First-principles data

rock-salt ZnO [Fm-3m]
functional: PBE0@PBE
calculated energy gap: 3.1 eV
lab value: ZnO (phase not stated): band gap = 3.37 eV (bulk literature value)

N2 O3 Rb2 S1 Se2 [Pm], +1.6% (001) biaxial strain
functional: DFT-PBEsol
calculated energy gap: 1.1 eV

O6 Sn2 Ta1 Ti1 [Pmm2], +2% biaxial strain in (001), no Poisson relaxation
functional: DFT-PBEsol
calculated energy gap: 0.0 eV

K1 La1 O6 Ru2 [Amm2], +1.5% (001) biaxial strain
functional: rev-vdW-DF2
calculated energy gap: 0.0 eV

Ag1 Nb1 [Cmmm]
functional: r2SCAN+rVV10
calculated energy gap: 0.0 eV

Pt1 Sn1 Zr1 [F-43m]
functional: DFT-r2SCAN
calculated energy gap: 1.1 eV

Ge1 O8 Si1 Sn2 [Cmmm], -1.5% biaxial strain in (010), no Poisson relaxation
functional: LAK
calculated energy gap: 2.9 eV

Mg3 P4 Zn3 [P-43m]
functional: HSE06+D3(BJ)
calculated energy gap: 1.5 eV

ZnSe (zinc(II) selenide), -3% (001) biaxial strain
functional: HSE06@PBE
calculated energy gap: 2.4 eV
lab value: unstrained ZnSe (zincblende, F-43m): band gap = 2.67 eV

Si5 Sn3 [Cmm2]
functional: DFT (LDA)
calculated energy gap: 0.0 eV

Ba1 Ca1 O6 Ti2 [Amm2], -1.5% (001) biaxial strain
functional: DFT-PBE
calculated energy gap: 2.3 eV

B3 N2 P1 [C2/m]
functional: DFT (LDA)
calculated energy gap: 0.0 eV

3C-silicon carbide [F-43m], at p = 2.5 GPa
functional: GW (G₀W₀@PBE)
calculated energy gap: 2.2 eV
lab value: SiC (3C, F-43m) at ambient pressure: band gap = 2.39 eV (298 K)

Fe1 In1 N1 P1 [Pmm2], +3% biaxial strain in (001), no Poisson relaxation
functional: WC
calculated energy gap: 0.0 eV

Pb2ZrTiO6 (PZT 50/50) [P4mm], -3.6% (110) biaxial strain
functional: HSEsol
calculated energy gap: 3.3 eV

MgO [Fm-3m]
functional: GW (G₀W₀@PBEsol)
calculated energy gap: 6.9 eV
lab value: band gap = 7.7 eV (rock salt)

CuO [P42/mmc], +2% uniaxial strain along [110], other dimensions held
functional: AM05
calculated energy gap: 0.0 eV

Pb2O3 (lead sesquioxide) [Cmcm]
functional: rev-vdW-DF2
calculated energy gap: 0.9 eV

K2 Se4 Si1 Zn1 [I-4]
functional: HSE06@PBE
calculated energy gap: 3.1 eV

Si2 Ti1 V1 [Immm], +3% uniaxial strain parallel to [001]
functional: vdW-DF-cx
calculated energy gap: 0.0 eV

Cd1 Mg1 O6 Zn4 [Cm], shear strain of +5.4% between the [001] and [010] directions
functional: HSE06@PBE
calculated energy gap: 2.5 eV

HfO2 (hafnium dioxide) [Pca2_1], +2% [100] uniaxial strain, lateral dimensions fixed
functional: DFT-r2SCAN
calculated energy gap: 4.9 eV
lab value: unstrained HfO2 (phase not stated): band gap = 5.8 eV

DyAlO3 (dysprosium aluminate) [R-3c]
functional: DFT-PBEsol
calculated energy gap: 0.0 eV

Al1 Nb2 O8 Sc1 [C222]
functional: DFT (LDA)
calculated energy gap: 1.9 eV

I1 In2 P1 [P-6m2], at p = 4 GPa
functional: DFT-HSE06
calculated energy gap: 0.0 eV

GeSi2O6 [C222], at 3 GPa
functional: DFT (LDA)
calculated energy gap: 4.4 eV

Ag2BiAsS4 [C2/m]
functional: DFT-PBEsol
remark: doubtful: the gap is so narrow that the bands may be crossed or inverted
calculated energy gap: 0.1 eV

Ce1 Ni4 Zr1 [F-43m]
functional: DFT (LDA)
calculated energy gap: 0.0 eV

blue gold (AuIn2), +0.5% (001) biaxial strain
functional: PBEsol+D3(BJ)
calculated energy gap: 0.0 eV
lab value: unstrained AuIn2 (Fm-3m): band gap = 0 eV (a metal, no gap)

cubic tungstic oxide, +2.4% uniaxial strain parallel to [111]
functional: DFT-r2SCAN
calculated energy gap: 0.9 eV
lab value: unstrained WO3 (P21/c): band gap = 2.6 eV

YAH (yttrium orthoaluminate), +4.5% (11-20) biaxial strain
functional: PBE0@PBE
calculated energy gap: 5.6 eV

C2 Hf1 Si1 [R3m], +2.25% biaxial strain in (0001), no Poisson relaxation
functional: HSE06@PBE
calculated energy gap: 2.1 eV